Calculated properties

Within PBE+D3, a sheet of BiSbSeTe2 [C2/m] (1 layer) is found to have an ionization energy of 5.22 eV. Within vdW-DF-C09, the (010) surface of In4AlSb5 [Cm] (4.6 Å film) is found to have an ionization energy of 4.83 eV. Within GGA-PBEsol, a freestanding sheet of H2MnO2 is found to have an ionization energy of 1.71 eV. Within revPBE, a freestanding sheet of germanium selenide is found to have an ionization energy of 4.09 eV. Within GGA-PBEsol, the (001) facet of high-temperature clinoenstatite (magnesium metasilicate) [C2/c] (film thickness 9.8 Å) is found to have an ionization energy of 6.20 eV. The (001) surface of monoclinic HfO2 [P21/c] (13.1 Å film) was studied in HSE06@PBE, where its ionization energy equals 8.31 eV. The (11-20) surface of GaAlO3 [R3c] (9.9 Å film) was studied in GGA-PBE, where its ionization energy equals 7.06 eV. The (110) facet of K2NaCl3 [I4/mmm] (film thickness 9.3 Å) was studied in GGA-PBE, where its ionization energy equals 6.24 eV. Within HSE, the (010) surface of BaAsBr [Cc] (9.8 Å film) (remark: doubtful: the cells may differ in a second way, such as a distortion that only some of them made, so their differences needn't come from the stated change) is found to have an ionization energy of 3.87 eV. The (0001) facet of alpha-quartz silica [P3_221] (film thickness 5.5 Å) was studied in r²SCAN, where its ionization energy equals 8.63 eV. As measured, SiO2 (amorphous) has an ionisation energy of 9.4 eV. A freestanding sheet of MoSSe [P6_3mc] (thickness of 2 layers) was studied in r²SCAN (remark: doubtful), where its ionization energy equals 4.63 eV. The (110) facet of ScInN2 [P4/mmm] (film thickness 9.2 Å) was studied in GGA-PBE, where its ionization energy equals 3.87 eV. Within HSE06@PBE, a (110) slab of gallium arsenide (with a thickness of about 8 Å) is found to have an ionization energy of 5.34 eV. The (10-10) facet of wurtzite zinc oxide [P6_3mc] (film thickness 11.4 Å) was studied in HSE06@PBE, where its ionization energy equals 7.35 eV. Experimentally, it has an ionisation energy of 7.82 eV ((10-10) face). Within HSE, the (11-20) surface of KCaCO3F [P-6m2] (5.2 Å film) is found to have an ionization energy of 6.87 eV. A (100) film of Ga2Al3As5 (about 8 Å thick ({110} on the underlying cubic axes), with Sb for the outermost As) was studied in PBE0@PBE, where its ionization energy equals 5.29 eV. Within GGA-PBE, the (10-10) facet of PbCdSSe [P6_3mc] (film thickness 10.7 Å) is found to have an ionization energy of 5.35 eV. The (010) facet of AgTlTe [Pnma] (film thickness 4.8 Å) was studied in r²SCAN, where its ionization energy equals 3.91 eV. Within GGA-PBE, the (010) facet of Ga2AlN3 [Imm2] (film thickness 4.7 Å) is found to have an ionization energy of 5.31 eV. Within PBE0@PBE, the (11-20) facet of LiNbO3-type lithium tantalate (film thickness 7.7 Å) is found to have an ionization energy of 8.58 eV. The (101) facet of nickel(II) sulfide [P4_2/mmc] (film thickness 8.5 Å) was studied in GGA-PBEsol, where its ionization energy equals 5.27 eV. Within vdW-DF-C09, the (11-20) facet of Li2TaNbO6 [R-3] (film thickness 10.3 Å) is found to have an ionization energy of 6.95 eV. The (110) surface of LiAlH4 [P-43m] (14.2 Å film) was studied in HSE, where its ionization energy equals 7.63 eV. Within HSE06@PBE, the (010) surface of InAl3As4 [Cm] (6.1 Å film) is found to have an ionization energy of 5.63 eV.